Computed values

- Mo6PdRh11Zr18 (space group P-31m): HSE03 electronic DOS in a window of about ±0.4 eV centered on the Fermi energy 0.471 states/eV per atom
- BaCa4Sr4 (space group I4/mmm), neutral barium-on-calcium antisite defect, calculated in a cell of 27 atoms: r²SCAN+SOC electronic DOS in a window of about ±0.4 eV centered on the Fermi energy 1.237 states/eV per atom
- Ta2TiW8 (space group C2/m): GGA-PBEsol bulk modulus B 278 GPa
- wurtzite gallium phosphide (space group P63mc): GGA-PBEsol calculated maximum gap around the Fermi energy 1.298 eV, calculated HOMO-LUMO gap 1.298 eV; vs expt.: GaP (P63mc): band gap 2.19 eV (nanostructure, film, 10 K, photoluminescence excitation)
- AuBi2Y (space group P4/mmm), tin atom occupying a bismuth lattice site, substituted fraction x = 1/16: HISS electronic DOS in a window of about ±0.4 eV centered on the Fermi energy 0.390 states/eV per atom
- CoFe5Mn2 (space group P-6m2): MACE-MPA-0 (machine-learned potential) lowest q = 0 optical phonon frequency ν_opt (minus sign if imaginary) 51.08 cm-1
- GaIn2Zr (space group I4/mmm): WC (remark: doubtful: it includes the strain energy of another functional's geometry) formation energy from the elements -0.39 eV/atom
- Ga2Mg2S2Se3 (space group P-3m1), 2D sheet, 1 ML: PET-OMat-S+D3(BJ) (machine-learned potential) energy of cleavage 0.29 J/m²
- Ga5InN5Sb (space group P3m1), neutral interstitial fluorine, 36-atom cell, chemical potentials of the pure elements: SevenNet-l3i5 (machine-learned potential) (remark: doubtful: it relaxed to a cell whose proportions differ from the given one's by over 8%) formation energy -3.37 eV
- ordered AlP0.75As0.25 (space group Pmm2): r²SCAN lattice parameter a 3.908 Å, lattice constant b 7.818 Å, length of lattice vector c 5.527 Å
- CaV4O10 (space group Pm), Zr substituting for V (site 1 of 4), 1 in 8: PBEsol+DMFT maximum long-time d-shell magnetic moment in the paramagnetic phase 0.919 Bohr magnetons, largest unscreened (instantaneous) d-shell local moment 1.600 Bohr magnetons
- AlIn2Te4 (space group I-42m), (101)-oriented surface, 11.3-Å-thick slab: GGA-PBEsol electronic DOS in a window of about ±0.2 eV centered on the Fermi energy 0.344 states/eV per atom